r2SCAN run on Pt2Si2U (No. 129) finished: bulk modulus = 168 GPa
HSE06 run on Cl2CsTbTe (No. 62) (remark: 4f levels left out) finished: calculated energy gap = 2.59 eV
HSE06 run on KO6Se2Tl3 (No. 12) finished: total magnetic moment per atom = 0.00 μB/atom
r2SCAN run on Hf2Os10Sc5Ta3 (No. 139), species: O2 finished: −ΔE_rxn for O2 uptake = 11.77 eV per molecule, O2 uptake by weight in the first reaction step = 0.6 %
r²SCAN+rVV10, with faces that a learned potential relaxed and DFT didn't run on CaGe2As2 (R-3m) finished: formation energy of a 5 nm nanoparticle from MLIP-relaxed slabs (no DFT relaxation) = -0.386 eV atom⁻¹
r2SCAN run on AgHg3 (No. 63) finished: total magnetic moment per atom = 0.00 μB/atom
r2SCAN run on Cu5Sc3 (No. 123) finished: volume per atom = 15.4 Å³/atom
r²SCAN+U+rVV10 run on CrCuO4 (No. 2) finished: mass density = 3.58 g/cm3, signed distance to the hull of all other phases (positive above) = 41 meV atom⁻¹
r2SCAN run on Ba3O12RbZr4 (No. 229) (remark: the magnetic order is undecided) finished: total magnetic moment per atom = 0.05 μB/atom
HSE06 run on BiTiRuO6 (P312) finished: calculated energy gap = 1.35 eV
r2SCAN run on Ag3KO24Ru2S6 (No. 2) finished: formation energy = -1.22 eV atom⁻¹
r2SCAN run on C2Li2 (No. 64) finished: calculated min. direct gap = 4.04 eV
G0W0 from r²SCAN run on B-Ta2O5 (C2/c) finished: calculated G₀W₀ quasiparticle band gap = 5.00 eV [observed: Ta2O5 (phase not stated): band gap = 4.2 eV (300 K)]
r²SCAN+U run on Mg2Ni2Ta2O9 (P-3c1), (10-10) surface finished: E_surf = 1.27 J m-2
r2SCAN run on (103)-oriented B2GaMn5 surface (No. 140) finished: E_surf = 1.95 J m-2
r²SCAN, of the electrons alone, at long wavelengths run on BiScO3 (C2/c) finished: n_max − n_min = 0.107, refractive index n = 2.295
r2SCAN run on Hf3NiAl8 (C2/m) finished: formation energy = -0.47 eV atom⁻¹
r²SCAN+U run on Mn2CrSbO6 (P21/c) finished: formation energy = -2.00 eV atom⁻¹
r²SCAN+rVV10 run on wurtzite CdSe (No. 186) finished: volume per atom = 28.4 Å³/atom [observed: volume = 28.05 Å³/atom (diffraction)]
learned potential, on a structure that it relaxed and DFT didn't run on (10-11)-oriented GeOs4Te7 surface (No. 146), slab: large finished: H adsorption energy from a machine-learned potential (geometry optimized with that potential, not DFT) = -0.38 eV, O adsorption energy from a machine-learned potential (geometry optimized with that potential, not DFT) = 0.94 eV, E_ads(H) − E_ads(O) from an MLIP (MLIP-relaxed structure, no DFT relaxation) = -1.32 eV
r2SCAN run on Ca2Cl4ILi (No. 2) finished: mass density = 2.40 g/cm3, signed distance to the hull of all other phases (positive above) = 37 meV atom⁻¹, cohesive energy per atom = 3.90 eV atom⁻¹
r2SCAN run on Ag6Ba5C32 (No. 10) finished: shear elastic modulus = 59 GPa, modulus of elasticity = 146 GPa
r2SCAN run on As4C16Zr19 (No. 166) finished: mass density = 6.65 g/cm3, signed distance to the hull of all other phases (positive above) = 51 meV atom⁻¹, cohesive energy per atom = 7.18 eV atom⁻¹, total density of states (TDOS) at EF = 0.20 per eV per atom
HSEsol run on Ca7Cu16NiO32 (P2) finished: mass density = 5.31 g/cm3, signed distance to the hull of all other phases (positive above) = 33 meV atom⁻¹
r2SCAN run on Ir5Po2Sn4 (No. 164) finished: volume per atom = 21.8 Å³/atom
HSE06 run on GdLuGaAlO6 (P21) finished: total (electronic + ionic) dielectric constant = 18.1
r2SCAN run on BeO4Sr3 (No. 167) finished: shear elastic modulus = 51 GPa, modulus of elasticity = 128 GPa
r2SCAN run on B8BiPbSc2Zr3 (No. 156) finished: volume per atom = 13.6 Å³/atom
r²SCAN, against HSE06's band edges run on hafnon (HfO4Si), missing oxygen atom finished: donor ionization energy ΔED from the conduction band edge = 4.18 eV, EA − EV = 6.24 eV, deepest defect transition level, from the nearer of the VBM and CBM = 3.06 eV
r2SCAN run on B4Co4Zn (No. 71) finished: shear elastic modulus = 119 GPa, modulus of elasticity = 304 GPa
PBEsol run on AgCu2Lu3S6 (No. 157) finished: total magnetic moment per atom = 0.00 μB/atom
r2SCAN run on Fe2K3NaO8 (No. 15) finished: maximum local moment m_max = 1.27 μ_B, saturation magnetic polarisation Js = 0.00 T, min(E_non-FM) − EFM = -4 meV per magnetic atom